{"formula": "1T-CoTe2", "case": "nonmagnetic calculation", "xc": "r²SCAN+rVV10", "volume per atom [Å³/atom]": 22.5, "lab value": "CoTe2 (Pnnm): volume 21.60 Å³/atom (diffraction)"}
{"formula": "ReGaNCl7", "sg": "Cm", "xc": "rev-vdW-DF2", "volume per atom [Å³/atom]": 25.9}
{"formula": "Nd3PaN4", "sg": "Pm-3m", "xc": "r²SCAN+rVV10", "volume per atom [Å³/atom]": 16.3}
{"formula": "NaAsF6", "sg": "C2", "xc": "r2SCAN", "volume per atom [Å³/atom]": 14.2}